[r2SCAN] Ag2InBi3 (space group Amm2, orthorhombic), +0.5% biaxial strain in the (001) plane: computed band gap = 0.00 eV
[r2SCAN] CrPt5 (space group P4/mmm, tetragonal), +1% biaxial strain in the (001) plane (remark: doubtful: the run may have ended in a false, metastable or unconverged electronic or spin state): near-Fermi-level density of states (DOS, window half-width ≈ 0.2 eV) = 1.230 states/eV per atom, maximum site-projected spin moment = 0.006 μB
[r2SCAN] HfSiC2 (space group P3m1, trigonal): formation enthalpy = -0.22 eV atom⁻¹
[DD-RSH-CAM] SrHfPb2O6 (space group F-43m, cubic): computed band gap = 5.09 eV
[LDA+SOC] V2PdNi3 (space group P4/mmm, tetragonal): near-Fermi-level density of states (DOS, window half-width ≈ 0.2 eV) = 1.117 states/eV per atom
[LDA] Mg2PbO4 (space group C2/m, monoclinic): conduction-band effective mass = 0.23 m₀
[r2SCAN] LiAgAl2Sn2Se8 (space group Imm2), +1% uniaxial strain along [001]: volume = 23.7 Å^3/atom
[MACE-MPA-0 (machine-learned potential)] SnCdZn5O7 (space group R3m, rhombohedral): volume = 13.7 Å^3/atom
[HSE06] Hg2Cd3SSe4 (space group R3m, rhombohedral): volume = 28.5 Å^3/atom
[HSE06] WTaMoNi5 (space group Cm, monoclinic): near-Fermi-level density of states (DOS, window half-width ≈ 0.2 eV) = 0.494 states/eV per atom
[WC] MgIn5O8 (space group F-43m, cubic): near-Fermi-level density of states (DOS, window half-width ≈ 0.4 eV) = 0.079 states/eV per atom
[r2SCAN] Au5Li4 (space group I4/mmm, tetragonal): volume = 16.3 Å^3/atom
[PBEsol] Cr4Mg (space group I4/m, tetragonal), on the lattice of Cr4Al: near-Fermi-level density of states (DOS, window half-width ≈ 0.2 eV) = 0.818 states/eV per atom, arithmetic mean of the Voigt and Reuss shear moduli = 73.58 GPa, VRH-averaged elastic modulus E = 199.8 GPa, single-crystal elastic constant C11 = 317.8 GPa, single-crystal elastic constant C12 = 203.6 GPa, single-crystal elastic constant C13 = 166.2 GPa
[PBEsol] ZnSn2O5 (space group C2/c, monoclinic) (remark: doubtful): directionally averaged hole effective mass (harmonic mean) = 1.893 m₀
[WC] TaNbMn (space group Imma, orthorhombic), spins ferromagnetic: net magnetic moment μ = 0.23 Bohr magnetons per atom
[PBEsol] MnIrCoAl (space group P4/nmm, tetragonal): volume = 12.5 Å^3/atom
[PBE0] Sn4GeS4Se6 (space group P3m1) (remark: doubtful: the run may have ended in a false, metastable or unconverged electronic or spin state): computed Eg (direct) = 1.821 eV
[MACE-MPA-0 (machine-learned potential)] Ba2IrZnO6 (space group Fm-3m, cubic) (remark: without LO-TO splitting): highest optical phonon frequency at Γ = 657 cm-1
[WC] Ni4SnSi3 (space group Cmm2, orthorhombic), on the lattice of Ni4GeSi3: near-Fermi-level density of states (DOS, window half-width ≈ 0.2 eV) = 0.281 states/eV per atom
[r2SCAN] HfWO5 (space group Cm, monoclinic): ρ_calc = 7.388 g/cm^3, ⟨dNN⟩ = 1.887 Å, a-axis length = 13.20 Å, length of lattice vector b = 3.836 Å, c lattice constant = 3.925 Å, conventional unit-cell parameter β = 90.41 deg
[SG4] Li2BeSnSe4 (space group I-4, tetragonal), at 1 GPa: volume = 22.0 Å^3/atom
[PET-OMAD-S (machine-learned potential)] MgS (magnesium sulphide) (space group P63mc, hexagonal), started as P63mc: bulk elastic modulus = 56 GPa; vs experimental value: MgS (Fm-3m): bulk modulus 78.9 GPa (powder, high-pressure equation of state)
[PET-OMat-S (machine-learned potential)] Pd2PtCo5 (space group Cmmm, orthorhombic): volume = 12.8 Å^3/atom
[GAM] Ag2CuSnSe4 (space group I-4, tetragonal): near-Fermi-level density of states (DOS, window half-width ≈ 0.2 eV) = 0.672 states/eV per atom